Calculations on tetragonal CsMg₄PAs₂ (P4/mmm) with vdW-DF-cx yield a mean electron effective mass of 0.34 m_e.
Calculations on tetragonal silica (SiO₂) (I4̄2d) with DFT-HSE06 yield a volume of 15 Å³/atom. In the lab, SiO2 (P3121) shows a volume of 12.58 Å³/atom (diffraction).
Calculations on orthorhombic NaIn₂Cl₃ (Immm) with BLYP (remark: doubtful: it relaxed to a cell whose proportions differ from the given one's by over 8%) yield a mean electron effective mass of 0.53 m_e.
With evGW@r2SCAN, we obtain for monoclinic C₂BiO₃ (C2/m) (-2.4% (100) biaxial strain, out-of-plane dimension fixed) a calculated smallest direct gap of 4.804 eV.
Calculations on trigonal Ag₂AuSn₂ (P3m1) (at the lattice parameters of Pd₂AuSn₂) with DFT-r2SCAN yield a calculated band gap of 0.0 eV.
With WC, we obtain for rhombohedral LaInS₂ (R3̄m) (remark: without LO-TO splitting) a highest zone-center phonon frequency of 235 cm-1.
Calculations on tetragonal HgPbS₂ (P4̄m2) (under 1 GPa) with PBE0+SOC yield a volume of 30 Å³/atom.
Calculations on tetragonal SrCr₂C₂ (I4/mmm) with N12 (remark: without LO-TO splitting) yield a highest zone-center phonon frequency of 625 cm-1.
Calculations on orthorhombic Zr₃SiO (Cmcm) with DFT-PBEsol yield a bulk modulus of 168 GPa.
With DFT-r2SCAN, we obtain for monoclinic KInS (P2₁/m) (+1% equibiaxial strain in (001)) a volume of 31 Å³/atom.
With SevenNet-l3i5 (machine-learned potential), we obtain for tetragonal Y₃Ru₂In (P4/mmm) (-1% equibiaxial strain in (110)) (remark: without LO-TO splitting) a highest zone-center phonon frequency of 185 cm-1.
Calculations on tetragonal KCdF₂Br (P4/mmm) with DFT-HSE06 yield a calculated band gap of 4.1 eV.
With DFT-PBEsol, we obtain for Ruddlesden-Popper Ba₂ZrO₄ (I4/mmm) (under 6 GPa) a lowest optical phonon at the zone centre (negative if imaginary) of 91.85 cm⁻¹, a mean electronic relative permittivity of 4.609, a long-wavelength refractive index (mean over directions) of 2.147 and a birefringence (extraordinary less ordinary index) of 0.045.
With DFT-HSE06, we obtain for tetragonal SrCdWMoO₈ (I4̄) (remark: without LO-TO splitting) a highest zone-center phonon frequency of 938 cm-1.
With DFT-PBEsol, we obtain for hexagonal ScRbO₂ (P6₃/mmc) (remark: doubtful) a mean electronic relative permittivity of 4.153 and a long-wavelength refractive index (mean over directions) of 2.038.
Calculations on trigonal TiV₂MoN₄ (P3m1) with RPA@r2SCAN (remark: doubtful: it includes the strain energy of another functional's geometry) yield a formation energy of -1.0 eV/atom.
With HSEsol, we obtain for VO (P4/nmm) (+0.75% shear strain between [100] and [001]) (remark: doubtful: the cell may not be fully relaxed) a density of states within about 0.2 eV of the Fermi level of 0.466 states/eV per atom, a mean Fermi velocity of 5.073 10⁵ m/s, an energy relative to the unstrained cell of -0.256 meV/atom and a shear stress of -0.897 GPa.
Calculations on tetragonal MgIr₂Ga (P4/mmm) (+1.5% (100) biaxial strain, out-of-plane dimension fixed) with r2SCAN+rVV10 yield a calculated band gap of 0.0 eV.
With optB88-vdW, we obtain for trigonal HfZr₃Pt₂N₂ (P3m1) (remark: doubtful: it includes the strain energy of another functional's geometry) a formation energy of -1.3 eV/atom.
Calculations on CsTlIn2I4 (P2/m) with DFT-PBEsol yield a volume of 44 Å³/atom.
With HSE12s, we obtain for tetragonal CoRuAu₂ (I4̄m2) (at the lattice parameters of RuRhAu₂) a net magnetic moment of 1.2 μB/atom.
With DFT-r2SCAN, we obtain for HfIrCu4 (F-43m) an electron-phonon coupling constant λ of 0.372 and an electrons' mean free path at 300 K of 3.657 nm.
Calculations on monoclinic Nb₂Ni (C2/m) with BLYP yield a calculated band gap of 0.0 eV.
With DFT-HSE06, we obtain for tetragonal lanthanum vanadate (I4₁/amd) (under 1.5 GPa) a calculated band gap of 4.6 eV. Experiment gives LaVO4 (P21/c) an optical gap of 3.4 eV (roughly, from a Tauc plot that assumes an indirect gap, at room temperature, by diffuse reflectance, on a polycrystal).